DFT results

CdZn<sub>2</sub>Sb<sub>2</sub> in P-3m1 | DFT-LDA (remark: doubtful: it includes the strain energy of another functional's geometry) | E<sub>form</sub> 0.1 eV/atom
In<sub>4</sub>SeS in R-3m, 2 + 2 superlattice | HSE06 hybrid DFT | E<sub>form</sub> -0.3 eV/atom
NbMoAs<sub>2</sub> in C2, 3 + 3 superlattice | mBEEF (remark: doubtful: it includes the strain energy of another functional's geometry) | E<sub>form</sub> -0.5 eV/atom
HfBiSb in P4/nmm, 1 + 1 superlattice | DFT (PBEsol) | E<sub>form</sub> -0.2 eV/atom
V<sub>3</sub>Cr<sub>3</sub>Sn<sub>2</sub> in R-3, 2 + 2 superlattice | r2SCAN meta-GGA | E<sub>form</sub> 0.1 eV/atom
CuAu-type CuInS<sub>2</sub> | DFT-LDA | E<sub>form</sub> -0.6 eV/atom; vs experimental value: CuInS2 (I-42d): formation enthalpy = -221.7 kJ/mol
NaLiPbGeBr<sub>3</sub>Cl<sub>3</sub> in R3, 1 + 1 superlattice | PBEsol+D3(BJ) (remark: doubtful: it includes the strain energy of another functional's geometry) | E<sub>form</sub> -1.3 eV/atom
Co2PtPdCuSi in P-4m2, 2 + 2 superlattice | r2SCAN meta-GGA (remark: doubtful: it includes the strain energy of another functional's geometry) | E<sub>form</sub> 0.0 eV/atom
Co<sub>2</sub>NiAl in Fm-3m | TM (remark: doubtful: it includes the strain energy of another functional's geometry) | E<sub>form</sub> -0.2 eV/atom
HgAsP in R3m | WC (remark: doubtful: it includes the strain energy of another functional's geometry) | E<sub>form</sub> 0.1 eV/atom
CaAuBi in P6<sub>3</sub>mc | OFR2 (remark: doubtful: it includes the strain energy of another functional's geometry) | E<sub>form</sub> -0.7 eV/atom
CoPdMnNi in P3m1, 3 + 3 superlattice | DFT (PBEsol) (remark: doubtful) | E<sub>form</sub> 0.1 eV/atom
tetragonal NbRu | WC | E<sub>form</sub> -0.2 eV/atom
Ti<sub>4</sub>InPb in Amm2, 1 + 1 superlattice | PET-OMat-S (machine-learned potential) | E<sub>form</sub> -0.1 eV/atom
CoNiFe<sub>2</sub> in Imm2 | DFT (PBEsol) | E<sub>form</sub> 0.1 eV/atom
NbW<sub>5</sub> in C2/m | r²SCAN+SOC (remark: doubtful: it includes the strain energy of another functional's geometry) | E<sub>form</sub> 0.0 eV/atom
Cu3KCsRbP2 in R-3m, superlattice period 2 + 2 | DFT (PBEsol) | E<sub>form</sub> -0.3 eV/atom
BaAuSn in Pnma | DFT (PBEsol) | E<sub>form</sub> -0.7 eV/atom
Tl2Al2P2SbAs in Pm, 2 + 2 superlattice | DFT (PBEsol) | E<sub>form</sub> 0.0 eV/atom
AgAsSe in Pnma | PET-MAD-S 1.6 (machine-learned potential) | E<sub>form</sub> -0.1 eV/atom
ZrTl<sub>6</sub> in Fm-3m | PET-MAD-S 1.6 (machine-learned potential) | E<sub>form</sub> 0.0 eV/atom
BaAgS<sub>2</sub> in Cmcm | DFT (PBEsol) | E<sub>form</sub> -1.1 eV/atom
Cs<sub>2</sub>BiSbTe<sub>4</sub> in Pm, 1 + 1 superlattice | r2SCAN meta-GGA | E<sub>form</sub> -0.7 eV/atom
HfZrNi<sub>4</sub>Si<sub>4</sub> in Cmmm, 1 + 1 superlattice | HSE06 hybrid DFT (remark: doubtful: it includes the strain energy of another functional's geometry) | E<sub>form</sub> -0.9 eV/atom